With PBEsol, we obtain for lead zirconate titanate 50/50 (Pmm2, no. 25) (-0.75% isotropic strain within the (001) plane) a strain energy Es of 0.886 meV/atom and a mean in-plane normal stress in the tension-positive convention of -1.295 GPa.
With HSE06, we obtain for UCu₂P₂ (P-3m1, no. 164) a theoretical band gap Eg of 0.00 eV.
With B3PW91, we obtain for La2AgAs2O (C2/m) (+1.6% uniaxial strain along [001]) a theoretical band gap Eg of 0.83 eV.
With BEEF-vdW, we obtain for K2LaNb5O15 (P4/mbm) (-2.4% biaxial strain in the (001) plane) a V/N of 13.4 A^3/atom.
With HSE06, we obtain for InB₃N₂As₂ (Cm, no. 8) (at a pressure of 3 GPa) a theoretical band gap Eg of 0.00 eV.
With r2SCAN, we obtain for LiLa2OsO6 (P21/c) a max. atomic spin moment ms of 2.055 μB. Measurements on LiLa2OsO6 (P21/c) find an ordered moment of 1.81 μB (for Os, at 3.5 K, by neutron diffraction, on a powder).
With r2SCAN, we obtain for ScC2 (C2/c) a heat of formation of -0.35 eV atom⁻¹.
Calculations on MnCo₃ (P-6m2, no. 187) with PBEsol (remark: doubtful; without LO-TO splitting) yield a highest phonon wavenumber at q = 0 (without LO–TO splitting) of 308 cm⁻¹.
With PET-OMat-S (machine-learned potential), we obtain for Mg8S3Se4Te (P4/mmm) (remark: without LO-TO splitting) a highest phonon wavenumber at q = 0 (without LO–TO splitting) of 341 cm⁻¹.
With rVV10, we obtain for C₃₀H₃₂N₂O₂ (P-1, no. 2) (at a pressure of 3 GPa) (remark: doubtful: the cell isn't fully relaxed) a V/N of 7.4 A^3/atom. Experiment gives C30H32N2O2 (P-1) at ambient pressure a volume of 9.14 Å³/atom (293 K, diffraction).
Calculations on Y₂Pt₆Al (C2/m, no. 12) (+1.5% isotropic strain within the (001) plane) with r2SCAN yield a unit cell dimension a of 9.744 Å, a lattice parameter b of 5.663 Å, a unit cell dimension c of 6.152 Å, a density ρ of 13.89 g/cm³, an average nearest-neighbour interatomic distance of 2.588 Å and a d_min(Y–first shell) of 2.977 Å.
With PET-OMAD-S (machine-learned potential), we obtain for LaPd2Al2 (P4/nmm) (+1% biaxial strain in the (001) plane) a V/N of 19.3 A^3/atom.